{"formula": "hexagonal CaLa₂Zn₆", "sg": "P6/mmm, #191", "xc": "LDA+SOC", "computed band gap [eV]": 0.00}
{"formula": "Rh7Co", "sg": "I4/mmm", "xc": "DFT (PBEsol)", "computed band gap [eV]": 0.00}
{"formula": "tetragonal Mg₄ZrAg₅", "sg": "P4/mmm, #123", "case": "(110) biaxial strain, ε_∥ = +1%, ε_⊥ = 0", "xc": "DFT (LDA)", "computed band gap [eV]": 0.00}
{"formula": "hexagonal FeGa₂Al₆", "sg": "P-62m, #189", "xc": "hybrid DFT (HSE06)", "computed band gap [eV]": 0.00}
{"formula": "monoclinic Cu₂ZnZrSe₃Te", "sg": "Cm, #8", "xc": "DFT (PBEsol)", "computed band gap [eV]": 0.43}
{"formula": "monoclinic ordered Mg₀.₅Hg₀.₅S", "sg": "Cm, #8", "case": "(001) biaxial strain, ε_∥ = +2%, ε_⊥ = 0", "xc": "r2SCANh", "computed band gap [eV]": 1.94}
{"formula": "Co3PdTe8", "sg": "C2/m", "case": "-1.6% uniaxial strain along [010]", "xc": "PBEsol+DMFT", "computed band gap [eV]": 0.00}
{"formula": "orthorhombic Sc₃Ga₂Al₃P₈", "sg": "Cmm2, #35", "case": "-0.8% equibiaxial strain in (001)", "xc": "DFT (PBEsol)", "computed band gap [eV]": 0.72}
{"formula": "tetragonal YbLa₂O₄I", "sg": "P4/mmm, #123", "xc": "DFT (PBEsol)", "remark": "4f levels left out", "computed band gap [eV]": 0.00}
{"formula": "orthorhombic Zn₂CdSnO₄", "sg": "Imm2, #44", "xc": "LMBJ", "computed band gap [eV]": 1.95}
{"formula": "monoclinic Hf₃VC₃N", "sg": "Cm, #8", "case": "with the lattice vectors of Ti₃VC₃N", "xc": "r2SCAN+D3(BJ)", "computed band gap [eV]": 0.00}
{"formula": "orthorhombic CdTiO₃", "sg": "Pnma, #62", "case": "+0.8% strain applied along the [001] axis", "xc": "evGW0@r2SCAN", "computed band gap [eV]": 3.87, "measured": "unstrained CdTiO3 (Pnma): band gap 2.8 eV (powder, diffuse reflectance)"}
{"formula": "tetragonal Ti₃RuZn₂", "sg": "P4/mmm, #123", "case": "ε = +3% along [001], all other strain components zero", "xc": "hybrid DFT (HSE06)", "computed band gap [eV]": 0.00}
{"formula": "rhombohedral Pt₄AsN₇", "sg": "R3, #146", "xc": "DFT (r2SCAN)", "computed band gap [eV]": 0.28}
{"formula": "hexagonal Ba₆GaBiSb", "sg": "P-6, #174", "xc": "DFT (PBEsol)", "computed band gap [eV]": 0.00}
{"formula": "Sr6In2O", "sg": "Fm-3m", "case": "-1% uniaxial strain along [111]", "xc": "HSE12s", "computed band gap [eV]": 0.00}